r²SCAN gives Ni2Ru3 (space group No. 166) (on the lattice of Co3Ni2) a net magnetic moment μ of 0.21 μ_B/atom.

TPSSh predicts that MnPb4Se2Te3 (space group No. 107) (+2.4% biaxial strain in the (001) plane) (remark: not the ground state) has a net magnetic moment μ of 0.50 μ_B/atom.

LDA+SOC gives YMn2C2 (space group I4/mmm) a net magnetic moment μ of 0.11 μ_B/atom.

r²SCAN predicts that IrCo3TaTi (space group No. 160) has a net magnetic moment μ of 0.64 μ_B/atom.

MGGAC gives FeSnAl (space group I4mm) a net magnetic moment μ of 0.33 μ_B/atom.

GGA-PBEsol predicts that NiPt2Fe (space group No. 123) (+0.75% biaxial strain in the (001) plane) has a net magnetic moment μ of 1.18 μ_B/atom.

GGA-PBEsol predicts that Ag3Ni3Al (space group R3m) has a net magnetic moment μ of 0.04 μ_B/atom.

r²SCAN predicts that PtCo6Ge4 (space group No. 156) has a net magnetic moment μ of 0.60 μ_B/atom.

r²SCAN predicts that CuB2SiO6 (space group No. 148) has a net magnetic moment μ of 0.10 μ_B/atom.

LDA (VWN) predicts that D019 GaFe3 (spins parallel) has a net magnetic moment μ of 1.52 μ_B/atom.

GGA-PBEsol predicts that Mn3Cu (space group Pmmn) (remark: doubtful) has a net magnetic moment μ of 0.22 μ_B/atom.

mBEEF predicts that Ir4RhFe (space group No. 38) has a net magnetic moment μ of 0.53 μ_B/atom.

GGA-PBEsol gives BeMnTe2 (space group I-42d) a net magnetic moment μ of 0.00 μ_B/atom.

AM05+U predicts that Cu2NiSnO4 (space group P2/m) (spins 90° spiral) has a net magnetic moment μ of 0.00 μ_B/atom.

GGA-PBEsol gives HfPr2N2S2 (space group No. 139) a net magnetic moment μ of 0.57 μ_B/atom.

r²SCAN+rVV10 predicts that TaMnSe3 (space group No. 11) (at 2 GPa) has a net magnetic moment μ of 0.00 μ_B/atom.

PBEsol+SOC gives Ni3CoSe4 (space group No. 215) a net magnetic moment μ of 0.17 μ_B/atom.

HSEsol gives CrFeB4 (space group P6/mmm) (remark: doubtful: it relaxed to a cell whose proportions differ from the given one's by over 8%) a net magnetic moment μ of 0.96 μ_B/atom.

LDA predicts that InLi2Ce (space group No. 225) has a net magnetic moment μ of 0.22 μ_B/atom.

Hartree-Fock gives RbKMnF6 (space group F-43m) (spins up-up-down-down) a net magnetic moment μ of 0.00 μ_B/atom.

rVV10 predicts that Mo3NbSe5Te3 (space group No. 156) has a net magnetic moment μ of 0.05 μ_B/atom.

GGA-PBEsol gives TmCuGe (space group P63mc) (-2.4% uniaxial strain along [11-20]) a net magnetic moment μ of 0.52 μ_B/atom.

r²SCAN predicts that MoRuCo4 (space group F-43m) has a net magnetic moment μ of 1.27 μ_B/atom.

GGA-PBEsol gives HoCo3B2 (space group P6/mmm) a net magnetic moment μ of 0.68 μ_B/atom. As measured, it has a saturation moment per atom of 1.627 μB (magnetization at 4.2 K up to 7 T).